Calculated properties

Compound & Space group & Case & Method & Remark & Result & experiment \\
\hline
monoclinic WNiO$_{4}$ & - & (100) plane strained biaxially by -1.5% & BLYP+U & not the ground state & largest local spin magnetic moment μ$_{spin}$ 1.773 Bohr magnetons & WNiO4 (P2/c): ordered moment 2.25 μB (for Ni, by neutron diffraction, on a single crystal) \\
MnCd3Se4 & P-42m & - & AM05 & - & largest local spin magnetic moment μ$_{spin}$ 4.173 Bohr magnetons & - \\
Mn3ZnS2Te2 & Pm & +1.2% shear strain between [001] and [010] & HSE06 & - & largest local spin magnetic moment μ$_{spin}$ 4.525 Bohr magnetons; ΔE vs. the undeformed cell 0.145 meV per atom; shear stress 0.146 GPa & - \\
RuOsCaO$_{6}$ & P312 & keeping the SrOsRuO$_{6}$ lattice & r2SCAN & doubtful & largest local spin magnetic moment μ$_{spin}$ 1.514 Bohr magnetons & - \\
CrZnF$_{6}$ & R$\bar{3}$ & +1.2% strain applied along the [0001] axis & PBEsol & - & largest local spin magnetic moment μ$_{spin}$ 1.713 Bohr magnetons; ΔE vs. the undeformed cell 0.356 meV per atom; uniaxial stress (+ tensile, − compressive) 0.807 GPa & - \\
VBa$_{2}$O$_{4}$ & I4/mmm & - & r2SCAN & - & largest local spin magnetic moment μ$_{spin}$ 0.847 Bohr magnetons & - \\
InCrAg$_{2}$O$_{4}$ & C2/m & - & N12 & not the ground state & largest local spin magnetic moment μ$_{spin}$ 2.747 Bohr magnetons & - \\
ordered CrAl$_{0.5}$Ga$_{0.5}$S$_{3}$ & Cm & - & PBEsol+SOC & - & largest local spin magnetic moment μ$_{spin}$ 2.881 Bohr magnetons; largest absolute orbital contribution to an atom's magnetic moment 0.022 Bohr magnetons & - \\
Fe$_{2}$PbS$_{4}$ & I4/m & - & LDA+U & - & largest local spin magnetic moment μ$_{spin}$ 3.736 Bohr magnetons & - \\
MgCdCu2O4 & R3m & - & HSE06 & - & largest local spin magnetic moment μ$_{spin}$ 0.769 Bohr magnetons & - \\
MnHgBeSe$_{3}$ & Imm2 & keeping the BeHgCdSe$_{3}$ lattice & r2SCAN+rVV10 & - & largest local spin magnetic moment μ$_{spin}$ 4.429 Bohr magnetons & - \\
SnCoAg$_{2}$S$_{4}$ & I$\bar{4}$2m & (100) plane strained biaxially by +0.8% & vdW-DF & - & largest local spin magnetic moment μ$_{spin}$ 2.256 Bohr magnetons & - \\
MoFr$_{2}$OI$_{5}$ & I4mm & -1.5% strain applied along the [110] axis & r2SCAN & not the ground state & largest local spin magnetic moment μ$_{spin}$ 0.462 Bohr magnetons; ΔE vs. the undeformed cell 0.288 meV per atom; uniaxial stress (+ tensile, − compressive) -0.143 GPa & - \\
CdI2-type VI$_{2}$ & - & - & LDA+U & - & largest local spin magnetic moment μ$_{spin}$ 2.724 Bohr magnetons & - \\
AlCoMn$_{2}$ & F$\bar{4}$3m & (110) plane strained biaxially by +3% & N12 & doubtful & largest local spin magnetic moment μ$_{spin}$ 2.252 Bohr magnetons; ΔE vs. the undeformed cell 23.82 meV per atom; mean in-plane normal stress in the tension-positive convention 10.89 GPa & - \\
NiZrO3 & R-3 & +1% biaxial strain in the (10-10) plane & LDA & - & largest local spin magnetic moment μ$_{spin}$ 1.514 Bohr magnetons & - \\
MnHgCl2 & C2/m & +1.6% biaxial strain in the (010) plane & LDA & - & largest local spin magnetic moment μ$_{spin}$ 4.227 Bohr magnetons & - \\
Li3GdAs2 & P-3m1 & - & r2SCAN & - & largest local spin magnetic moment μ$_{spin}$ 7.058 Bohr magnetons & - \\
MnTe & P6$_{3}$mc & keeping the CdTe lattice & PBEsol & - & largest local spin magnetic moment μ$_{spin}$ 4.379 Bohr magnetons & unstrained MnTe (NiAs type, P63/mmc): ordered moment 5 μB (for Mn) \\
Mn$_{3}$Cd$_{3}$Se$_{4}$Te$_{2}$ & P3m1 & keeping the Mg$_{3}$Mn$_{3}$Se$_{4}$Te$_{2}$ lattice & r2SCAN+rVV10 & - & largest local spin magnetic moment μ$_{spin}$ 4.490 Bohr magnetons & - \\
ordered MnGeS$_{0.5}$Te$_{1.5}$ & R3m & - & r2SCAN & not the ground state & largest local spin magnetic moment μ$_{spin}$ 4.568 Bohr magnetons & - \\
CoPt3O6 & Cmmm & at 2 GPa & LDA+U & not the ground state & largest local spin magnetic moment μ$_{spin}$ 2.698 Bohr magnetons & - \\
Mn5HgS2Te4 & P3m1 & - & HISS & not the ground state & largest local spin magnetic moment μ$_{spin}$ 4.723 Bohr magnetons & - \\
LiEuSF & P4/nmm & - & LDA (VWN) & - & largest local spin magnetic moment μ$_{spin}$ 6.776 Bohr magnetons & - \\
Li3UO4 & I4/mmm & - & r2SCAN+SOC & - & largest local spin magnetic moment μ$_{spin}$ 1.058 Bohr magnetons; largest absolute orbital contribution to an atom's magnetic moment 0.491 Bohr magnetons & - \\
PbNiCu$_{2}$O$_{4}$ & P2/m & keeping the Cu$_{2}$NiSnO$_{4}$ lattice & r2SCAN & - & largest local spin magnetic moment μ$_{spin}$ 1.638 Bohr magnetons & - \\
Sc3VO4Cl4 & Fmm2 & - & MS1 & - & largest local spin magnetic moment μ$_{spin}$ 1.856 Bohr magnetons & - \\
CuSiO$_{3}$ & Pmma & (001) plane strained biaxially by -1% & r2SCAN-L & not the ground state & largest local spin magnetic moment μ$_{spin}$ 0.666 Bohr magnetons & - \\
MoKCs$_{2}$BrF$_{5}$ & I4mm & (001) plane strained biaxially by +3% & PBEsol & - & largest local spin magnetic moment μ$_{spin}$ 1.867 Bohr magnetons; ΔE vs. the undeformed cell 5.310 meV per atom; mean in-plane normal stress in the tension-positive convention 1.166 GPa & - \\
MoCs$_{2}$OF$_{5}$ & I4mm & - & LDA & - & largest local spin magnetic moment μ$_{spin}$ 0.816 Bohr magnetons & - \\
NiRhF6 & R-3 & on the lattice of ZnRhF6 & HSE06 & - & largest local spin magnetic moment μ$_{spin}$ 1.813 Bohr magnetons & - \\
Sn$_{3}$V & I4/mmm & - & r2SCAN & doubtful: differences from other cells or methods may come from unequal k-meshes, smearings or other settings & largest local spin magnetic moment μ$_{spin}$ 3.091 Bohr magnetons & - \\